Calculations on BiCuSeCl2 (space group Cmcm, orthorhombic) with MS2 yield an electron effective mass m* of 0.38 m0.

Calculations on TiHfO4 (space group P-4m2, tetragonal) (at 9 GPa) with r2SCAN (remark: doubtful) yield an electron effective mass m* of 1.13 m0.

With PBE, we obtain for AlTaO4 (space group P1) (Cm order with 62% unlike pairs) a V/N of 12.8 Å^3/atom. Experimentally, AlTaO4 (C2/m) has a volume of 11.73 Å³/atom (diffraction).

Calculations on NbTaS5 (space group I4mm, tetragonal) with PBE yield an electronic DOS in a window of about ±0.2 eV centered on the Fermi energy of 0.444 states/eV per atom.

Calculations on YLaO3 (space group P3m1, trigonal) (+4.5% biaxial strain in the (10-10) plane) with r2SCAN yield a strain energy per atom of 15.15 meV/atom and a half-trace of the in-plane stress tensor (compression negative) of 3.607 GPa.

With MACE-MPA-0 (machine-learned potential), we obtain for SiO2 (space group P6222) a bulk elastic modulus of 140 GPa. Measurements on it find a bulk modulus of 54 GPa (high quartz, high-temperature phase).

With Stillinger-Weber (force field), we obtain for Zn4HgSe3Te2 (space group R3m, rhombohedral) (remark: without LO-TO splitting) an ω_max(Γ) of 322 1/cm.

Calculations on BiCs3 (space group Fm-3m, cubic) with HSE06 yield a computed lowest direct band-gap energy E_dir of 1.426 eV.

With HSEsol, we obtain for GeSiO4 (space group P21, monoclinic) a computed band gap of 6.43 eV.

Calculations on NbTaY3La3O14 (space group P1, triclinic) with revTPSS yield a hole effective mass mh* harmonically averaged over directions of 1.904 m0.

Calculations on IrVSi2 (space group Pmc21, orthorhombic) (on the lattice of TiIrSi2) with LDA yield an electronic DOS in a window of about ±0.2 eV centered on the Fermi energy of 0.607 states/eV per atom.

Calculations on GeSi3C6 (space group Cm, monoclinic) (-2.4% biaxial strain in the (010) plane) with r2SCAN yield a computed band gap of 0.00 eV.